{"formula": "Mn₂Sb", "sg": "P4/nmm", "case": "+2.25% shear, axes [001] and [110]", "xc": "DFT (LDA)", "remark": "not the ground state", "theoretical energy band gap [eV]": 0.0}
{"formula": "MnFePt₂Ni₄", "sg": "C2/m", "case": "[001] axis strained by +2.25%, remaining dimensions unchanged", "xc": "DFT-PBEsol", "theoretical energy band gap [eV]": 0.0}
{"formula": "Rh₅PtB₆", "sg": "R32", "xc": "DFT-r2SCAN", "theoretical energy band gap [eV]": 0.0}
{"formula": "ordered Sn₀.₅GeSi₁.₅N₄", "sg": "C2", "case": "(001) biaxial strain, ε = -2%", "xc": "DFT-PBEsol", "theoretical energy band gap [eV]": 2.3}
{"formula": "2H-WTe₂", "experiment": "WTe2 (1T', 6-layer polytype): band gap 0.06 eV (quantum spin Hall monolayer on bilayer graphene/6H-SiC, ARPES)", "xc": "GW (G0W0@LDA)", "theoretical energy band gap [eV]": 1.1}
{"formula": "HfSnSe2S2", "case": "sheet, -1.6% uniaxial strain in its plane, at right angles to a shortest lattice vector", "xc": "DFT-HSE06", "theoretical energy band gap [eV]": 0.3}
{"formula": "AlGaPAs", "sg": "Pmc21", "case": "at 1 GPa", "xc": "PBE+D3(BJ)", "theoretical energy band gap [eV]": 1.2}
{"formula": "AlGaO₃", "sg": "R3̄", "case": "(0001) biaxial strain, ε = +3%", "experiment": "AlGaO3 (alloy, R-3c): band gap 6.45 eV (film, XPS energy-loss onset)", "xc": "DFT-PBE", "theoretical energy band gap [eV]": 3.4}
{"formula": "Mn₂Ni", "sg": "P4/nmm", "xc": "optB86b-vdW", "theoretical energy band gap [eV]": 0.0}
{"formula": "hexagonal Na₃Sb", "case": "(0001) biaxial strain, ε = -0.75%", "experiment": "Na3Sb (hexagonal, Na3As type, P63/mmc): band gap 1.1 eV (n-type)", "xc": "DFT-r2SCAN", "theoretical energy band gap [eV]": 1.0}
{"formula": "InS", "sg": "P6̄m2", "experiment": "InS (β, orthorhombic, Pnnm): band gap 2.07 eV (indirect)", "xc": "HSE06@PBE", "theoretical energy band gap [eV]": 1.5}
{"formula": "SiGe", "sg": "R3m", "experiment": "Si0.5Ge0.5 (alloy, amorphous): optical gap 1.43 eV (film, hydrogenated a-Si,Ge:H, about 50 at.% Ge, magnetron sputtered, Tauc plot)", "xc": "DFT-HSE06", "theoretical energy band gap [eV]": 1.1}
{"formula": "CaHfO₂S", "sg": "P4/mmm", "case": "at 3 GPa", "xc": "DFT (LDA)", "theoretical energy band gap [eV]": 2.0}
{"formula": "MoTe₂", "case": "ultrathin sheet", "xc": "DFT (LDA)", "theoretical energy band gap [eV]": 1.2}
{"formula": "γ-Ge3N4", "sg": "Fd-3m", "case": "+2% biaxial strain in the (111) plane", "xc": "HSE06@PBE", "theoretical energy band gap [eV]": 2.9}
{"formula": "TiSiN₂O", "sg": "Cm", "xc": "DFT-HSE06", "theoretical energy band gap [eV]": 3.4}
{"formula": "ZnIn₂S₄", "sg": "I4₁/amd", "case": "in the ZnMn₂S₄ lattice", "experiment": "unstrained ZnIn2S4 (phase not stated): band gap 2.29 eV", "xc": "revPBE", "theoretical energy band gap [eV]": 1.7}
{"formula": "Al₂Ir", "sg": "P4/mmm", "xc": "DFT-PBEsol", "theoretical energy band gap [eV]": 0.0}
{"formula": "HfSi2GeO8", "sg": "Cm", "xc": "HSE06@PBE", "theoretical energy band gap [eV]": 4.8}
{"formula": "LaBiAl₂O₆", "sg": "I4̄2m", "xc": "DFT-HSE06", "theoretical energy band gap [eV]": 3.7}
{"formula": "GaGe2SbTe5", "sg": "P3m1", "case": "+1.5% biaxial strain in the (0001) plane, other dimensions held", "xc": "DFT-PBE", "theoretical energy band gap [eV]": 0.0}
{"formula": "ordered Sn₀.₈₇₅Si₀.₁₂₅", "sg": "P3m1", "xc": "r2SCAN+D3(BJ)-ATM", "theoretical energy band gap [eV]": 0.0}
{"formula": "ordered W₀.₅Mo₀.₅Ru₃", "sg": "P6̄m2", "case": "uniaxial strain ∥ [0001]: +2%", "xc": "DFT-PBE", "theoretical energy band gap [eV]": 0.0}
{"formula": "simple cubic Bi", "sg": "Pm3̄m", "case": "at 1 GPa", "experiment": "Bi (phase not stated): band gap 0.8 eV (monolayer, planar honeycomb bonded to SiC(0001), topologically nontrivial gap)", "xc": "PBE+SOC", "theoretical energy band gap [eV]": 0.0}